cobaltous chloride, two-dimensional crystal by HSE -> largest local magnetic moment (spin contribution) 2.654 Bohr magnetons
Ni4TiGeO8 (F-43m, No. 216) by PBE+U -> largest local magnetic moment (spin contribution) 1.780 Bohr magnetons
InVP2Cl2 (Pm, No. 6), (100) plane strained biaxially by +0.5% by rev-vdW-DF2 -> largest local magnetic moment (spin contribution) 1.756 Bohr magnetons, strain energy 0.129 meV/atom, mean in-plane normal stress in the tension-positive convention 0.258 GPa
MnZnO2 (P3m1, No. 156), magnetic moments reversed on every other (10-11) plane by PBE+U -> largest local magnetic moment (spin contribution) 4.404 Bohr magnetons
Co2Si2O7 (C2/c) by r²SCAN -> largest local magnetic moment (spin contribution) 3.040 Bohr magnetons
Na3CoO3 (I-43m, No. 217), -2.25% strain along [001], no Poisson relaxation by GGA-PBE -> largest local magnetic moment (spin contribution) 2.668 Bohr magnetons, strain energy 2.028 meV/atom, applied uniaxial stress (σ > 0 for tension) -1.660 GPa
chromium orthoniobate (I-4m2, No. 119), (110) plane strained biaxially by +1% by r2SCAN+rVV10 -> largest local magnetic moment (spin contribution) 2.856 Bohr magnetons
Li2CrF6 (P42/mnm, No. 136), +1% strain along [001], no Poisson relaxation by vdW-DF-C09 -> largest local magnetic moment (spin contribution) 1.837 Bohr magnetons
LuNi2C (P6222, No. 180) by GGA-PBE -> largest local magnetic moment (spin contribution) 0.000 Bohr magnetons
La2FeAlO6 (R-3, No. 148), (0001) plane strained biaxially by +0.5% by GGA-PBEsol (remark: doubtful) -> largest local magnetic moment (spin contribution) 0.880 Bohr magnetons
EuZnAs (P213, No. 198) by PBE+U -> largest local magnetic moment (spin contribution) 6.790 Bohr magnetons
CdMnSSe (Cm, No. 8), strained +2.4% in shear between [010] and [001] by GGA-PBEsol -> largest local magnetic moment (spin contribution) 4.100 Bohr magnetons, strain energy 0.533 meV/atom, shear stress 0.299 GPa
triiron tetraoxide (F-43m, No. 216) by HSE03 -> largest local magnetic moment (spin contribution) 3.807 Bohr magnetons; vs measured: Fe3O4 (Fd-3m): ordered moment 3.6 μB (single crystal, for Fe, 298 K, B (octahedral) site, possibly 1.2% Ti, room temperature uncertain)
sodium chromium oxide (C2/m, No. 12) by PW91 -> largest local magnetic moment (spin contribution) 2.663 Bohr magnetons
AgCuFeO2 (Pnma, No. 62) by PBE+U -> largest local magnetic moment (spin contribution) 3.960 Bohr magnetons
MnRu2O4 (I41/amd, No. 141) by PBE+U -> largest local magnetic moment (spin contribution) 4.560 Bohr magnetons
NaTlNiO2 (P21/c, No. 14) by PBE+U -> largest local magnetic moment (spin contribution) 1.750 Bohr magnetons
manganous oxide (I-4m2, No. 119), (001) plane strained biaxially by +1.5% by r²SCAN -> largest local magnetic moment (spin contribution) 4.189 Bohr magnetons; vs measured: unstrained MnO (Fm-3m): ordered moment 5 μB (for Mn, neutron diffraction)
MnSe (R-3m), +2% biaxial strain in the (0001) plane by r²SCAN -> largest local magnetic moment (spin contribution) 4.366 Bohr magnetons
chromium thiobromide (Pmmn, No. 59) by GGA-PBEsol -> largest local magnetic moment (spin contribution) 2.777 Bohr magnetons; vs measured: ordered moment 3.09 μB (orthorhombic FeOCl-type, for Cr, 1.8 K, neutron powder diffraction)
vanadium(IV) sulfide (Pa-3, No. 205) by revPBE -> largest local magnetic moment (spin contribution) 1.595 Bohr magnetons
Na2LiNi3O6 (P-1, No. 2), (010) plane strained biaxially by -3% by HSE -> largest local magnetic moment (spin contribution) 0.872 Bohr magnetons
V2MnCo3Ga2 (Pn-3m, No. 224) by GGA-PBE -> largest local magnetic moment (spin contribution) 0.730 Bohr magnetons
alpha-iron(II) sulphate (Cmcm, No. 63), magnetic ordering: ferromagnetic by PBE+U -> largest local magnetic moment (spin contribution) 3.437 Bohr magnetons; vs measured: FeSO4 (CrVO4 type, Cmcm): ordered moment 4.1 μB (for Fe)